According to PBE+D3(BJ), monoclinic NbMoS4 [C2/m] has a ΔHf of -1.09 eV/atom.

At the optB86b-vdW level, the V_{Si}[0] defect (next to 6 Hf and 2 Si) in C49 HfSi2 (30-atom simulation cell, Hf-rich chemical potentials) (remark: doubtful: it includes the strain energy of another functional's geometry) shows an E_f of 0.00 eV.

According to PBEsol, the (11-20) surface of rhombohedral VGe2Sb [R3m] (3.6 Å thick film) has an electron affinity χ of 4.49 eV.

According to PBE, the V_{Ti}[0] defect (next to 6 N) in trigonal Ti2NbCN2 [P3m1] (supercell of 24 atoms) has an average nearest-neighbor outward relaxation at the defect site of 0.085 Å and a maximum host-atom displacement of 0.086 Å.

At the PBEsol level, monoclinic Fe5Co2 [C2/m] shows a magnetization M of 2.29 μB per atom.

At the PBE level, tetragonal ordered K1.5Na0.5Se [P-4m2] shows a static dielectric constant κ of 9.8.

When Li2Si2O5 (Ccc2) is measured, the formation enthalpy is -2560 kJ/mol (powder, 298.15 K, hydrofluoric acid solution calorimetry). According to WC, orthorhombic Li2Si2O5 [Ccc2] (remark: doubtful: it includes the strain energy of another functional's geometry) has a ΔHf of -2.59 eV/atom.

According to PBEsol, the (11-20) surface of trigonal Al2NP [P3m1] (8.6 Å thick film) has an electron affinity χ of 3.97 eV.

At the LDA level, the (100) surface of B19 WIr (8.9 Å thick film) shows a calculated energy gap of 0.00 eV.

At the PBE level, the V_{Hf}[0] defect in rhombohedral CaHfAs2 [R-3m] (in-plane biaxial strain of -0.5%, (0001) orientation (pseudocubic {111}), 28-atom simulation cell) shows a D(E) averaged from about 0.4 eV below to about 0.4 eV above EF of 0.374 states/eV per atom.

Experiment gives SnSSe (alloy, P-3m1) a band gap of 1.59 eV (nanostructure, diffuse reflectance). According to LDA, monoclinic SnSSe [P2_1/m] has a calculated energy gap of 0.62 eV.

At the PBEsol level, the Sb_{Ge} defect in zinc-blende Si0.5Ge0.5 [F-43m] (substituted fraction x = 1/16) shows a substitution energy of 1.05 eV.

In the lab, bulk HgTe (zincblende, F-43m) shows a band gap of 0.0 eV (298 K, zero-gap, direct). According to r²SCAN, the (110) surface of cubic HgTe [F-43m] (14.0 Å thick film) has a calculated energy gap of 0.59 eV.

In experiments on bulk BN (hexagonal, P63/mmc), the band gap is 5.97 eV (bulk). According to non-SCC DFTB+LJ (tight binding), the (11-20) surface of w-BN (8.9 Å thick film) has a calculated energy gap of 4.48 eV.

According to PBE, the In_{Ga}[0] defect in trigonal ordered In0.5Ga0.5N [P3m1] (vs. pure elements, 36 atoms/cell) (remark: doubtful: it includes the strain energy of another functional's geometry) has an E_f of 1.10 eV.

According to PET-OMAD-S (machine-learned potential), cubic Y4MgZnSe8 [F-43m] has a volume per atom of 26.8 Å³ per atom.